Computed values

Calculations on C2HCl5 (Pnma) (+0.8% uniaxial strain along [001]) with rVV10 yield a harmonic average of the effective mass of holes over crystal directions of 3.149 m0, an E(ε) − E(0) of 0.036 meV per atom and a longitudinal stress in uniaxial tension (+) or compression (−) of 0.055 GPa.
With SevenNet-l3i5 (machine-learned potential), we obtain for NbCoNiAl (F-43m) (-1% biaxial strain in the (001) plane) an E(ε) − E(0) of -0.167 meV per atom and an average of the two in-plane principal stresses (tension taken as positive) of 0.235 GPa.
Calculations on Al2 As1 Ga1 P2 (I4mm) with LDA yield a density of states within about 0.2 eV of the Fermi energy of 0.436 states/eV per atom.
In the lab, O12 Sc6 W1 (R-3) at ambient pressure shows a volume of 11.66 Å³/atom (diffraction). Calculations on O12 Sc6 W1 (R$\bar{3}$) (P = 4.5 GPa) with PBEsol yield an average volume per atom of 11.0 Å³ per atom.